## copper(II) selenide (#225)
PET-OMAD-S (machine-learned potential) results
remark: doubtful: it includes the strain energy of another functional's geometry
energy relative to the P63/mmc structure: 21.11 meV/atom

## Ti₃Mo₃Co₇ (#160), biaxial ε∥ = +0.75%, (112̄0) plane
EAM (force field) results
energy relative to the unstrained cell: 1.284 meV/atom
mean in-plane stress, positive in tension: 1.976 GPa

## lanthanum niobate (#13)
HSEsol results
computed band gap: 4.87 eV
lab value: LaNbO4 (C2/c): optical gap 4.35 eV (from a fit that allows for excitons, at an unstated temperature, by diffuse reflectance, on a powder)

## PbZn3SeSTe2 (Cm)
DFT (PBE) results
hole mass (harmonic mean over directions): 0.777 m_e
shear modulus (Hill average): 13.50 GPa
Young's modulus (Hill average): 35.99 GPa
Poisson's ratio (Hill average): 0.333
longitudinal speed of sound in a polycrystal: 3.089 km/s

## rock-salt AgCl (Fm-3m), -1% biaxial strain in the (001) plane
GFN1-xTB (tight binding) results
energy relative to the unstrained cell: 1.608 meV/atom
mean in-plane stress, positive in tension: -1.236 GPa

## kalsilite (KAlSiO4) (P63)
DFT (PBEsol) results
lattice constant a: 5.158 Å
lattice constant c: 8.807 Å
density: 2.588 g/cm³
mean distance to the nearest neighbour: 1.832 Å
shortest distance from O to its first shell of neighbours: 1.627 Å
longest distance from O to its first shell of neighbours: 1.752 Å
lab value: a = 5.16, c = 8.69 Å (kalsilite), density 2.59 g/cm³ (kalsilite)

## trigonal selenium, biaxial ε∥ = +1%, (0001) plane
r2SCAN+D3(BJ) results
remark: doubtful
lattice constant a: 4.360 Å
lab value: unstrained Se (gray, P3121): a = 4.36, c = 4.95 Å (298 K)

## WTi3O8 (C2/m)
TPSS results
density of states within about 0.4 eV of the Fermi level: 0.499 states/eV per atom

## Ta₂MoN₃ (#174)
PET-OMat-S (machine-learned potential) results
volume: 11.3 Å³ per atom

## In₄Sb₃I₃ (#10)
DFT (PBEsol) results
volume: 33.1 Å³ per atom

## magnesium germanium nitride (#156)
PET-OMAD-S (machine-learned potential) results
volume: 12.0 Å³ per atom

## Ga₄SbAs₂P (#111), biaxial ε∥ = +2%, (001) plane
DFT (PBE) results
energy relative to the unstrained cell: 5.789 meV/atom
mean in-plane stress, positive in tension: 1.911 GPa